Calculated properties

* Ce₃EuErN₅ (space group P1̄, No. 2): r²SCAN energy above the lowest-energy combination of other phases 16 meV/atom
* YGe₃N₃ (space group P1, No. 1): r²SCAN formation energy -0.53 eV/atom
* Ge2VN4 (space group P63/mmc): r²SCAN modulus of rigidity 65 GPa, Young's modulus 160 GPa
* CuMgCdInSe4 (space group I-4), (110) surface: r2SCAN+rVV10 γ_surf 0.68 J m⁻²
* LiTl₂CuSiTe₄ (space group Cm, No. 8): r2SCAN+rVV10 D_calc 6.71 g cm⁻³, energy above the lowest-energy combination of other phases 15 meV/atom, cohesive energy per atom 3.17 eV/atom
* KBaLaTi2ReO9 (space group P3m1): r2SCAN+U modulus of rigidity 106 GPa, Young's modulus 268 GPa
* Ca₂Fe₂O₅ (space group P3̄m1, No. 164): r2SCAN+U D_calc 3.93 g cm⁻³ [experimental value: Ca2Fe2O5 (Pnma): density = 4.02 g/cm³ (single crystal, X-ray density, X-ray diffraction)]
* SbSiSe4 (space group P-1): r2SCAN+rVV10 D_calc 4.54 g cm⁻³, energy above the lowest-energy combination of other phases 36 meV/atom, cohesive energy per atom 3.41 eV/atom
* Mn₃WO₆ (space group Ia3̄, No. 206): r2SCAN+U (remark: the magnetic order is undecided) maximum on-site magnetic moment 4.12 μ_B, magnetization 0.49 T, ferromagnetic stabilization energy relative to the lowest competing magnetic order -7 meV per magnetic atom [experimental value: Mn3WO6 (Ni3TeO6-type, R3): ordered moment = 4.2 μB (for Mn, 5 K, neutron powder diffraction)]
* Al₂Hf₃N₅ (space group P3m1, No. 156): r²SCAN V/N 11.3 Å³ per atom
* Ti₂Mn₃Al (100) (space group C2/m, No. 12): r²SCAN γ_surf 2.08 J m⁻²
* KNaVMoO₆ (space group P4/nmm, No. 129): HSE theoretical smallest direct band-gap energy Eg,dir 0.87 eV